tetragonal Al2CO (aluminium monoxycarbide) (space group No. 122), (110) surface, 9.4 Å slab by r²SCAN → ionization potential (IP) 5.13 eV
2H-CuAlO2 (space group P63/mmc), Na substituting for Cu, 25% Na by HSE06 → cell parameter a 2.851 angstrom, c-axis lattice parameter 11.20 angstrom, average distance from the dopant site to its 2 nearest neighbors 2.381 angstrom, relative variation of the volume per atom -1.041 %
tetragonal lutetium manganese ruthenium silicide LuMnRuSi2 (space group No. 119) by r²SCAN → electronic DOS in a window of about ±0.4 eV centered on the Fermi energy 0.319 states/eV per atom, spin polarisation of the electronic states near the Fermi level 16.20 %, G_VRH 85.78 GPa, Hill Young's modulus EH 216.4 GPa, elastic stiffness constant C11 238.7 GPa, elastic stiffness constant C12 111.4 GPa
chalcopyrite-type zinc tin antimonide, magnesium on the zinc site, substituted fraction x = 1/10 by r2SCAN+rVV10 → calculated maximum gap around the Fermi energy 0.217 eV, calculated HOMO-LUMO gap 0.217 eV [experimental value: undoped ZnSnSb2 (I-42d): band gap 0.4 eV]
tetragonal intermetallic V2Ru3 (space group No. 139), titanium on the vanadium site, substituted fraction x = 1/10 by r²SCAN → cell parameter a 2.989 angstrom, c-axis lattice parameter 15.28 angstrom, average distance from the dopant site to its 8 nearest neighbors 2.578 angstrom, relative variation of the volume per atom 0.539 %
trigonal Bi10Ge3Se2Te21 (space group No. 143), widely separated impurity pair by r2SCAN+rVV10 (remark: doubtful: the reference from which the result counts may be unsound) → energy of the pair relative to the two isolated defects -0.210 eV
AlNTi2 MAX phase, (10-10) surface, 5.1 Å slab by MACE-MPA-0 (machine-learned potential) → surface energy γ 2.29 J/m2
Mg2ScBiO6 (space group R3), Sn substituting for Bi, 1 in 4 by PET-OMat-S+D3(BJ) (machine-learned potential) → energy of substitution -1.12 eV
tetragonal intermetallic NbV4Mn5 (space group No. 123), (110) surface, 4.1 Å slab by r²SCAN (remark: doubtful) → surface energy γ 2.20 J/m2
tetragonal cobalt platinum silicide Co2PtSi2 (space group No. 127), (100) surface, 9.9 Å slab by HSE06 → calculated bandgap energy 0.00 eV
tetragonal intermetallic Zr6PdIn (space group No. 139), (100) surface, 6.6 Å slab by WC → electron work function 3.20 eV
orthorhombic lanthanum scandium iridium antimonide La2ScIr4Sb3 (space group No. 21), silver on the iridium site (site 1 of 3), substituted fraction x = 1/12 by r²SCAN → electronic DOS in a window of about ±0.4 eV centered on the Fermi energy 0.581 states/eV per atom
Cu3Au-type MnNi3, iridium on the nickel site, substituted fraction x = 1/24 by MS-PBEl → electronic DOS in a window of about ±0.4 eV centered on the Fermi energy 0.722 states/eV per atom, spin polarisation of the electronic states near the Fermi level 1.40 %, net magnetic moment of the simulation cell (spin only) 42.67 μB, largest atomic spin magnetic moment 3.557 μB
Ba2LuBiO6 (space group Fm-3m), neutral O vacancy, 30-atom cell, from the pure elements by GAM (remark: doubtful: it includes the strain energy of another functional's geometry) → ΔEf 2.31 eV
tetragonal sodium cadmium titanium oxide Na2CdTiO4 (space group No. 82) by PBEsol → E_form -2.09 eV/atom
MgCdSTe (space group R3m), (11-20) surface, 10.8 Å film by N12 (remark: doubtful: it includes the strain energy of another functional's geometry) → surface energy γ 0.20 J/m2
tetragonal CN3Zr4 (space group No. 123) by rVV10 → electronic DOS in a window of about ±0.2 eV centered on the Fermi energy 0.308 states/eV per atom
monoclinic intermetallic Fe2Ni3 (space group No. 12) by PBEsol+SOC → magnetic moment 1.44 μ_B/atom [experimental value: Fe0.4Ni0.6 (alloy, Fm-3m): saturation moment per atom 1.5 μB (magnetisation)]
Cd6S2SeTe3 (space group P3m1), neutral Te-on-Cd antisite (site 2 of 6), 36-atom cell, from the pure elements by r²SCAN → ΔEf 2.99 eV
tetragonal sodium lithium chromium oxide NaLi2CrO4 (space group No. 121), (100) surface, 7.5 Å slab by WC → electron work function 4.08 eV
monoclinic AlGa4NP4 (space group No. 8) by r²SCAN → E_form -0.52 eV/atom
tetragonal intermetallic TaCo4Al5 (space group No. 123) by PET-OMat-S (machine-learned potential) → B0 170 GPa
CrAsSe (space group Pca21), neutral Se-on-Cr antisite, 24-atom cell, from the pure elements by HSE06 (remark: doubtful: it includes the strain energy of another functional's geometry) → ΔEf 3.37 eV
rhombohedral As2Ga5N2Sb (space group No. 160), (11-20) surface, 3.7 Å slab by HSE06 → calculated direct band gap 2.408 eV